formula  space group  system  theory  remark  bulk modulus B0 [GPa]  experiment
ordered Si0.5Sn0.5  P63mc  -  PBE  -  56  -
TiTaO4  I-4m2  -  SevenNet-0 (machine-learned potential)  -  146  -
GdAuSn  F-43m  on the lattice of ScAuSn  MACE-MPA-0 (machine-learned potential)  -  147  -
lanthanum gallate  Pm-3m  -  optB88-vdW  -  180  LaGaO3 (Pnma): bulk modulus = 165 GPa (second-order Birch-Murnaghan fit to published V-P data)
YSc2AlN4  P4/mmm  -  LDA  -  205  -
niobium carbide  P63/mmc  -  PBEsol  -  291  NbC (NaCl type, Fm-3m): bulk modulus = 311 GPa
MgMnSe2  P-4m2  -  PBE  -  46  -
alpha-zirconium nitride chloride  Pmmn  -  MACE-MPA-0+D3(BJ) (machine-learned potential)  -  35  -
LuScAl2O6  P21/c  -  PBE  -  146  -
Ga3AlP2Sb2  Pmm2  -  SevenNet-0 (machine-learned potential)  -  56  -
NbZrCrN3  I4mm  -  SevenNet-0 (machine-learned potential)  not the ground state  271  -
SnSi5  P3m1  -  PBEsol  -  79  -
alpha-tin monoxide  -  -  LDA  -  46  bulk modulus = 35 GPa (powder, energy-dispersive X-ray diffraction under pressure)
InGaAlSb3  P3m1  -  PBE  -  43  -
GaAl5N6  Pm  -  PBEsol  -  200  -
zinc-blende SiGe  F-43m  -  r2SCAN  -  86  -